Calculated properties

With SevenNet-l3i5 (machine-learned potential), we obtain for W2Mo8AlNi [P-1] a polycrystalline shear modulus in the Voigt-Reuss-Hill approximation of 51.80 GPa, a polycrystalline Young's modulus (Hill) of 144.6 GPa, a highest Γ-point phonon frequency of the simulation cell of 281.7 1/cm, an energy of mixing ΔE_mix (reference states: WMo4Al and WMo4Ni, both in space group C2/m) of 6.485 meV atom⁻¹, an isotropic Poisson ratio (VRH) of 0.396 and a polycrystalline longitudinal sound velocity of 5.266 km s⁻¹. With DFT (r2SCAN), we obtain for hexagonal LaF3 (lanthanum trifluoride) [P63/mmc] a V/N of 14 Å^3/atom. In the lab, it shows a volume of 13.70 Å³/atom (diffraction). With DFT (PBEsol), we obtain for rhombohedral Mg2Sc2Ag3 [R-3m] a formation energy from the elements of -0.2 eV/atom. Calculations on V substituting for Hg in Cu2HgSnTe4 [I-42m] (1 in 4) with r²SCAN+D3(BJ) (remark: doubtful: the moment doesn't fit the electron count, so bands are partly filled on this k-mesh) yield a net spin magnetic moment per cell of 2.635 μ_B and a largest atomic spin magnetic moment of 2.468 μ_B. With hybrid DFT (HSE06), we obtain for the (110) surface of orthorhombic Ti2GeSi3 [Pmm2] (4.5 Å film) (remark: doubtful: it includes the strain energy of another functional's geometry) an E_surf of 1.3 J/m2. Calculations on the (110) surface of tetragonal TiTaCo2 [P4/mmm] (8.0 Å film) with DFT (r2SCAN) yield a N(E) within ~0.2 eV of E_F of 0.826 states/eV per atom. Calculations on Y2CN2O2 [P-3m1] with r²SCAN+rVV10 yield a V/N of 14 Å^3/atom. With DFT (r2SCAN), we obtain for the Zn_Ga defect in hexagonal Ba4SrGaAl5 [P-6m2] (1 in 4) a N(E) within ~0.4 eV of E_F of 0.623 states/eV per atom.